DFT results

## Hg1 S5 Zn4 (I4̄m2, tetragonal)
r²SCAN+D4 results
average volume per atom: 20.5 A^3/atom

## beta-ErH₂ (Fm3̄m, cubic), under biaxial strain of -2% in the (110) plane
DFT (r2SCAN) results
average volume per atom: 11.0 A^3/atom
measured: unstrained ErH2 (Fm-3m): volume 11.20 Å³/atom (diffraction)

## Hf1 Nb2 (P6̄m2, hexagonal)
MACE-MPA-0 (machine-learned potential) results
average volume per atom: 19.4 A^3/atom

## In2 N1 V2 (R3̄m, rhombohedral)
MACE-MPA-0 (machine-learned potential) results
average volume per atom: 15.4 A^3/atom

## Ca1 In5 Li1 (P4/mmm, tetragonal)
AM05 results
average volume per atom: 24.0 A^3/atom

## H1 O1 Se1 Y1 (P2₁/m, monoclinic)
MACE-MPA-0 (machine-learned potential) results
average volume per atom: 17.2 A^3/atom

## In2 Mg1 S1 Se1 Te2 (P1, triclinic)
AM05 results
average volume per atom: 31.4 A^3/atom

## Ni1 Rh1 Ta1 Zn1 (I4̄m2, tetragonal)
r²SCAN+rVV10 results
average volume per atom: 13.5 A^3/atom

## Cd1 Ga1 P1 Se1 (R3m, rhombohedral)
PET-OMAD-S (machine-learned potential) results
average volume per atom: 23.7 A^3/atom

## Pb4 S2 Se1 Te1 (P4mm, tetragonal)
rev-vdW-DF2 results
average volume per atom: 30.5 A^3/atom

## Cd3 Se4 Zn1 (R3m, rhombohedral)
PET-MAD-S 1.6+D3(BJ) (machine-learned potential) results
average volume per atom: 26.8 A^3/atom

## As1 Nb1 (I4₁md, tetragonal), under biaxial strain of +1.2% in the (100) plane
DFT (PBEsol) results
average volume per atom: 17.4 A^3/atom
measured: unstrained As1 Nb1 (I41md): volume 17.39 Å³/atom (diffraction)

## Cl3 Cs2 I1 Sn1 (I4mm, tetragonal)
DFT (r2SCAN) results
average volume per atom: 41.4 A^3/atom

## Cd1 Pb2 S2 Te1 (Cm, monoclinic)
MACE-MPA-0 (machine-learned potential) results
average volume per atom: 27.6 A^3/atom

## Au1 Ta1 (Cmme, orthorhombic)
SG4 results
average volume per atom: 17.2 A^3/atom

## CuAu-I-type MnPd, under biaxial strain of -0.5% in the (001) plane
PET-OMat-S (machine-learned potential) results
remark: doubtful: it relaxed to a cell whose proportions differ from the given one's by over 8%
average volume per atom: 15.2 A^3/atom
measured: unstrained MnPd (P4/mmm): volume 14.84 Å³/atom (diffraction)

## Ga1 N1 Sr1 (P4/nmm, tetragonal), uniaxial [100] strain of -3%
r²SCAN+D3(BJ) results
average volume per atom: 18.1 A^3/atom

## Ge4 Ni1 Pt1 Y2 Zn2 (C222, orthorhombic)
BEEF-vdW results
average volume per atom: 17.9 A^3/atom

## Li1 Sc1 Se4 Zn2 (I4̄2m, tetragonal)
PET-OMat-S (machine-learned potential) results
average volume per atom: 25.0 A^3/atom

## S7 Sn4 Te1 (Pm, monoclinic)
r²SCAN+D3(BJ) results
average volume per atom: 24.4 A^3/atom

## rhombohedral Bi₂Se₃, uniaxial [112̄0] strain of -1.2%
optB88-vdW results
average volume per atom: 29.4 A^3/atom
measured: unstrained Bi2Se3 (R-3m): volume 28.38 Å³/atom (diffraction)

## ScGaN2 (Cmmm)
DFT (PBEsol) results
average volume per atom: 10.4 A^3/atom

## pyrochlore-type Sc₂Si₂O₇
AM05 results
average volume per atom: 9.1 A^3/atom
measured: Sc2Si2O7 (C2/m): volume 11.47 Å³/atom (diffraction)

## S1 Zr1 (P4/nmm, tetragonal)
mBEEF results
average volume per atom: 18.1 A^3/atom
measured: volume 19.88 Å³/atom (diffraction)